Computed values

With r2SCAN meta-GGA, we obtain for B1 CdO a cell volume per atom of 13.2 A^3/atom. Experimentally, it has a volume of 12.95 Å³/atom (diffraction).
Calculations on SnGaGe₂ (space group Pmm2) (lattice parameters set to SnSiGe₂ values) with GGA-PBEsol (remark: doubtful: the k-mesh, or the interpolation on it, may be too coarse) yield a DOS near EF (about ±0.2 eV) of 0.467 states/eV per atom.
Calculations on ScInN₂ (space group P-6m2) with PET-OMat-S (machine-learned potential) yield a formation energy per atom of -0.81 eV per atom.
Calculations on ErNiGe₃ (space group Cmmm) with GGA-PBE yield a cell volume per atom of 18.0 A^3/atom.
Calculations on MgSc2C2 (space group P-6m2) (+0.5% biaxial strain in the (0001) plane) with GGA-PBE yield a strain perpendicular to the (0001) plane of -0.121 %.
With PET-OMat-S (machine-learned potential), we obtain for CuRhAs (space group P-62m) an incompressibility of 145 GPa.
Calculations on Bi3AsO7 (space group P-1) (-0.5% biaxial strain in the (001) plane) with GGA-PBE yield a maximum first-shell bond length around arsenic of 2.000 angstrom and a strain perpendicular to the (001) plane of 0.322 %.
Calculations on ScF₃ (space group Fm-3m) with GLLB-SC yield a computed Eg (direct) of 7.352 eV.
Calculations on SnSiGe2 (space group Pm) (+0.75% biaxial strain in the (100) plane) with r2SCAN meta-GGA yield a maximum first-shell bond length around tin of 2.659 angstrom and a strain perpendicular to the (100) plane of -0.398 %.
With r2SCAN meta-GGA, we obtain for Na₂ZnVO₄ (space group P-6m2) a DOS near EF (about ±0.2 eV) of 0.144 states/eV per atom.
Calculations on MoWS₂Te₂ (space group P-6m2) with MACE-MPA-0+D3(BJ) (machine-learned potential) yield a cell volume per atom of 20.8 A^3/atom.
With PET-OMat-S (machine-learned potential), we obtain for Cs₂ZnSnI₆ (space group P4/m) an arithmetic mean of the Voigt and Reuss shear moduli of 6.64 GPa, an E_Hill of 17.67 GPa, an elastic modulus C11 of 28.39 GPa, an elastic modulus C12 of 13.97 GPa, an elastic modulus C13 of 10.93 GPa and an elastic modulus C33 of 29.16 GPa.
Calculations on AgInSn2 (space group P-3m1) with GGA-PBEsol yield a formation energy per atom of 0.03 eV per atom.
With r2SCAN meta-GGA, we obtain for YSc₂N₃ (space group P-3m1) (remark: doubtful: it includes the strain energy of another functional's geometry) a formation energy per atom of -2.10 eV per atom.
With GGA-PBEsol, we obtain for Sn3GeTe3Se (space group R3m) (-3% biaxial strain in the (0001) plane, other dimensions held) a computed bandgap of 0.00 eV.
Calculations on TaVO₅ (space group Pmn2₁) with PW91 yield a computed bandgap of 1.65 eV.
Calculations on Ag3Cu3Al2 (space group Pmm2) with PET-OMat-S (machine-learned potential) (remark: without LO-TO splitting) yield a maximum zone-center phonon frequency (no LO-TO splitting) of 274 cm⁻¹.
With SevenNet-l3i5 (machine-learned potential), we obtain for Mn₃Co₃Sn₂ (space group P4mm) (uniaxial [100] strain of +1.5%) (remark: not the ground state) a cell volume per atom of 13.8 A^3/atom.
With GGA-PBE, we obtain for HfZr₂NbO₈ (space group Pmm2) ((001) biaxial strain, ε∥ = +3.6%, ε⊥ = 0) a ΔE vs. the undeformed cell of 47.60 meV per atom and a mean in-plane normal stress in the tension-positive convention of 17.88 GPa.
With PET-MAD-S 1.6 (machine-learned potential), we obtain for MgCdH₃F (space group Amm2) (remark: doubtful: the cell is unstable against strain in DFT) an incompressibility of 55 GPa.
With GGA-PBEsol, we obtain for alpha-rhombohedral B (sheared by +1.2% between the [1-100] and [0001] axes) a lowest zone-centre optic mode frequency (negative when imaginary) of 489.0 cm⁻¹, a direction-averaged optical dielectric constant of 9.542 and a mean long-wavelength refractive index of 3.089. Measurements on unstrained B (beta-rhombohedral, R-3m) find an electronic permittivity of 8.4 (polycrystal, short-wavelength side of the 21 um absorption band). Measurements on unstrained B (phase not stated) find a refractive index of 3.4.
Calculations on Ge₂SiN₄ (space group Cc) (+1.5% (100) biaxial strain) with HSE06@PBE yield a computed bandgap of 3.90 eV.
With GGA-PBE, we obtain for Pd₈In₃Bi (space group P-6m2) (lattice parameters set to Ni₈In₃Bi values) a DOS near EF (about ±0.4 eV) of 0.358 states/eV per atom.
With r2SCAN meta-GGA, we obtain for La₂RuAlO₆ (space group I4/m) a magnetization M of 0.10 μ_B/atom.